* BeCdSe2 (space group P-4m2), on the lattice of BeZnSe2: HSE06 hybrid DFT theoretical Eg 3.05 eV
* RhNiSi4 (space group R-3m): DFT (PBEsol) stiffness matrix element C33 264.3 GPa, stiffness matrix element C44 49.47 GPa, Drude plasma energy ħω_p averaged over directions 5.048 eV, ωp (basal plane) 5.185 eV, intraband plasma energy for polarisation parallel to the c axis 4.761 eV, mean ρ0 × λ over crystal directions 17.59 10⁻¹⁶ Ω m²
* NbCoPtSi2 (space group I-4m2): HSE06 hybrid DFT (remark: doubtful: the cells may be in different spin or electronic states, so their differences needn't come from the stated change) minimum optical phonon frequency ω_min at the Γ point (imaginary modes negative) 100.1 cm^-1
* Cs3Ag2Cl2Br3 (space group I4/mmm): HSE06 hybrid DFT enthalpy of formation -1.44 eV per atom
* AlP (aluminum phosphide) (space group P42/mnm): DFT (PBEsol) εs 10.4 [lab value: AlP (zincblende, F-43m): static permittivity 9.8]
* LaTaO4 (lanthanum tantalate) (space group C2/c): HSE06 hybrid DFT enthalpy of formation -3.36 eV per atom
* Y2LuF3Br6 (space group C2/m): vdW-DF direction-averaged hole mass mh (harmonic mean) 2.016 m0, Γ-point frequency of the computational cell's topmost phonon branch 475.0 cm^-1, energy relative to the composition-weighted average of YFBr2 and LuFBr2 in their Immm forms -0.113 meV atom⁻¹
* thortveitite-type scandium pyrogermanate (space group C2/m), +3% biaxial strain in the (100) plane: optB88-vdW volume 13.1 A^3/atom
* Ta2Pd (space group P4/nmm), at 2 GPa: HSE06 hybrid DFT minimum optical phonon frequency ω_min at the Γ point (imaginary modes negative) 84.48 cm^-1
* In3GaAs3Sb (space group Pm), -1.5% uniaxial strain along [001]: HISS+SOC volume 27.7 A^3/atom
* In6NP4As (space group P3m1), at 2 GPa: GFN1-xTB (tight binding) (remark: without LO-TO splitting) highest Γ-point phonon frequency 416 cm^-1
* ordered V3Ge0.5Si0.5 (space group Pm-3): DFT (PBEsol) a-axis length 4.676 Å, density 6.600 g/cm^3, average distance from each atom to its closest neighbor 2.356 Å
* Cu2CdGeSeTe3 (space group Cm), +1.5% biaxial strain in the (001) plane: DFT (PBEsol) theoretical Eg 0.00 eV
* Ba2Fe2OSe2F2 (space group I4/mmm): DFT (PBEsol) (remark: without LO-TO splitting) highest Γ-point phonon frequency 383 cm^-1
* AgGaSe2O8 (space group C2/m), -2% biaxial strain in the (001) plane: r2SCAN meta-GGA strain energy per atom 4.919 meV atom⁻¹, average in-plane stress (tensile positive) -3.024 GPa
* Ca4TeSI2 (space group P2/m): DFT (PBEsol) electronic density of states near the Fermi level (within about 0.2 eV) 0.459 states/eV per atom, G_Hill 21.00 GPa, E_VRH 52.52 GPa, Poisson's ratio from the Hill-averaged bulk and shear moduli 0.251, aggregate compressional wave velocity VP 3.902 km s⁻¹, transverse sound velocity vt of the polycrystalline aggregate 2.251 km s⁻¹
* ordered Cd0.75Hg0.25Se (space group P-43m): DFT-LDA theoretical Eg 0.00 eV
* Cs2CaCl2I2 (space group I4/mmm): OFR2 volume 39.1 A^3/atom
* ZnIn2SnP4 (space group I-42m): DFT (PBEsol) (remark: doubtful) average high-frequency dielectric constant 12.09, average κL at 300 K 38.92 W m-1 K-1, lattice thermal conductivity perpendicular to the c axis at 300 K 38.87 W m-1 K-1, c-axis component of the lattice thermal conductivity tensor at 300 K 39.03 W m-1 K-1, Tr(κL)/3 at 300 K with zero isotopic mass variance 41.55 W m-1 K-1, long-wavelength index of refraction (isotropic average) 3.477
* InGaTe3 (space group Cmc21): HSE06+D3(BJ) volume 30.3 A^3/atom
* 1T-palladium diselenide, at 4 GPa: rVV10 volume 20.0 A^3/atom [lab value: PdSe2 (Pbca) at ambient pressure: volume 21.20 Å³/atom (diffraction)]
* ordered Hf0.5Ti0.5Ga (space group P4/mmm): r2SCAN+rVV10 electronic density of states near the Fermi level (within about 0.2 eV) 0.573 states/eV per atom, average Fermi velocity 5.480 10⁵ m/s
* V4Pt (space group R-3m): r2SCAN+SOC electronic density of states near the Fermi level (within about 0.2 eV) 0.932 states/eV per atom
* BaIr2Cu (space group R3m), -3.6% biaxial strain in the (0001) plane, other dimensions held: r2SCAN meta-GGA electronic density of states near the Fermi level (within about 0.2 eV) 0.919 states/eV per atom, average Fermi velocity 2.816 10⁵ m/s, strain energy per atom 75.27 meV atom⁻¹, average in-plane stress (tensile positive) -15.82 GPa